With hybrid DFT (HSE06), we obtain for Na5Cd2As3 in I4/mmm, #139 a computed minimum direct band gap of 0.716 eV. Calculations on RbTlBi2O4 in C2, #5 (uniaxial strain ∥ [100]: +2%, transverse dimensions constant) with HSE06@PBE yield a computed minimum direct band gap of 3.247 eV. With DFT (PBE), we obtain for Ca2BiTaO6 in Pmm2, #25 a computed minimum direct band gap of 2.113 eV. Calculations on Ga2SeS in P6_3mc, #186 (-0.75% equibiaxial strain in (0001)) with HSE06@PBE yield a computed minimum direct band gap of 2.185 eV. With HSE06@PBE, we obtain for W4S7Se in Pm (-1.6% biaxial strain in the (001) plane) a computed minimum direct band gap of 1.735 eV. With PBE0@PBE, we obtain for GeSi5N8 in I-4, #82 a computed minimum direct band gap of 6.126 eV. With DFT (PBEsol), we obtain for InAl2PAs2 in Cm a computed minimum direct band gap of 1.258 eV. Calculations on ZnInAlO4 in Imma, #74 (uniaxial [010] strain of -3%) with DFT (PBEsol) yield a computed minimum direct band gap of 2.258 eV. Calculations on paraelectric LN with HSE06@PBE yield a computed minimum direct band gap of 4.607 eV. Measurements on LiNbO3 (R3c) find a smallest direct gap of 3.8 eV (single crystal, optical absorption). Calculations on AgInW2O8 in P2/c (-1.6% biaxial strain in the (001) plane) with PBE0@PBE yield a computed minimum direct band gap of 4.605 eV. In the lab, AgInW2O8 (P2/c) shows a band gap of 3.12 eV (nanostructure, UV-vis diffuse reflectance). With RPBE, we obtain for hexagonal zinc telluride in P6_3mc, #186 a computed minimum direct band gap of 1.093 eV. In the lab, ZnTe (P63mc) shows a band gap of 2.3 eV (nanostructure, micro-photoluminescence of single nanowires at room temperature). Calculations on CdZnCl4 in C2/m with HSE06@PBE yield a computed minimum direct band gap of 5.175 eV.